DFT results

PET-OMAD-S (machine-learned potential) predicts that RbCsAg2Te2 (space group C2/m) has a highest zone-center phonon frequency of the computed cell of 147.6 1/cm.
rVV10 gives CF2Sc2 (space group P-3m1) an average electron effective mass of 0.63 m0.
HSE06 gives AgF6PbRb (space group P312) (remark: without LO-TO splitting) a top zone-centre optical mode of 514 1/cm.
PET-OMat-S (machine-learned potential) gives Cd2MgTe5Zn2 (space group Imm2) (remark: without LO-TO splitting) a top zone-centre optical mode of 272 1/cm.
HSE06 gives AuHf4Zn (space group Cmmm) a volume per atom of 20.3 Å3/atom.
HISS+SOC predicts that GeLi2Te4Zn (space group I-4) has a calculated minimum direct band gap of 2.231 eV and a direction-averaged hole mass m_h (harmonic mean) of 0.320 m0.
r²SCAN gives AgCuS6Sc2Sn2 (space group Cm) (+2% uniaxial strain along [100]) a strain energy of 1.085 meV per atom and a uniaxial stress (tension positive) of 0.797 GPa.
HSE06 predicts that Cu2GeS2Se2Sr (space group C2) has an average electron effective mass of 0.41 m0.
SOGGA predicts that BrFr2I4Li3 (space group C2/m) has a direction-averaged hole mass m_h (harmonic mean) of 0.937 m0 and an E_mix (ref. Fr2Li3I5 and Fr2Li3Br5, both C2/m) of -6.941 meV per atom.
TM gives MgO4Ti2 (space group Fd-3m) (+3% biaxial strain in the (110) plane) a density of states within about 0.4 eV of the Fermi energy of 0.631 states/eV per atom, a strain energy of 14.21 meV per atom and a mean in-plane normal stress in the tension-positive convention of 7.314 GPa.
HSE06 predicts that Cu3Sc (space group I4/mmm) has a density of states within about 0.2 eV of the Fermi energy of 0.319 states/eV per atom and a Fermi velocity averaged over the Fermi surface of 6.723 10⁵ m/s.
r2SCAN+D3(BJ) gives GaN (space group P4_2/mnm) (remark: doubtful: it includes the strain energy of another functional's geometry) a total energy per atom referenced to the wurtzite (B4) structure of 66.13 meV per atom.
GGA-PBEsol predicts that C2Si3 (space group Cm) (-1.6% biaxial strain in the (001) plane) has a volume per atom of 11.5 Å3/atom.
GGA-PBEsol gives Ca3Ag2Cu (space group Cmmm) an enthalpy of formation of -0.19 eV/atom.
LAK predicts that ScAgCuAl (space group F-43m) has a volume per atom of 17.0 Å3/atom.
PET-OMat-S (machine-learned potential) predicts that Al2C2Sr (space group P-3m1) has a softest optical mode frequency at q = 0 (negative if unstable) of 138.0 1/cm.
r²SCAN gives Mg2PH (space group R-3m) a volume per atom of 20.3 Å3/atom.
r²SCAN gives Rh5Ru (space group Cmmm) an enthalpy of formation of 0.01 eV/atom.
GGA-PBEsol predicts that HfInPd6 (space group P4/mmm) (remark: without LO-TO splitting) has a top zone-centre optical mode of 203 1/cm.
r²SCAN predicts that PtRuScZr (space group I-4m2) has a volume per atom of 17.5 Å3/atom.
MACE-MPA-0 (machine-learned potential) predicts that MoO6RbS (space group P312) has a single-crystal elastic constant C44 of 14.06 GPa, a Poisson's ratio from the Hill-averaged bulk and shear moduli of 0.318, an aggregate compressional wave velocity V_P of 4.643 km s⁻¹, a transverse sound velocity v_t of the polycrystalline aggregate of 2.398 km s⁻¹ and a Θ_D (elastic) of 324.6 K.
HSE06 predicts that AgBaCuGeS3Se (space group P1) has an enthalpy of formation of -0.91 eV/atom.
LDA gives Ca2MgNP (space group P4/mmm) a volume per atom of 17.9 Å3/atom.
r²SCAN gives Fe2TaZr (space group P4/mmm) (remark: without LO-TO splitting) a top zone-centre optical mode of 239 1/cm.
Experiment gives unstrained GaS (P63/mmc) a volume of 21.57 Å³/atom (diffraction). r2SCAN+D3(BJ) gives β-GaS (space group P6_3/mmc) (+2.25% uniaxial strain along [0001]) a volume per atom of 21.9 Å3/atom.
GGA-PBEsol predicts that RhTa (space group P4/mmm) (on the lattice of TaPt) (remark: without LO-TO splitting) has a top zone-centre optical mode of 174 1/cm.
r2SCAN+D3(BJ) gives PtNO2F6 (space group Cmmm) (at 1.5 GPa) a softest optical mode frequency at q = 0 (negative if unstable) of -273.6 1/cm.
MACE-MPA-0 (machine-learned potential) gives SrPdP (space group I41md) (-0.5% uniaxial strain along [100]) a softest optical mode frequency at q = 0 (negative if unstable) of 80.93 1/cm.
HSE06 gives Al2As4Ga2InP (space group Cm) a calculated band gap of 1.81 eV.
GGA-PBEsol gives Mg3ZnO4 (space group Pmmm) (at 12 GPa) (remark: without LO-TO splitting) a top zone-centre optical mode of 605 1/cm.
r²SCAN predicts that Ga2MoSc2V (space group P-4m2) has a density of states within about 0.2 eV of the Fermi energy of 0.626 states/eV per atom and a degree of spin polarisation around E_F of 51.52 %.
When LaMnSi (P4/nmm) is measured, the saturation moment per atom is 0.08 μB (PbFCl type). GGA-PBEsol gives LaMnSi (space group P4/nmm) a net magnetic moment μ of 0.59 μ_B/atom.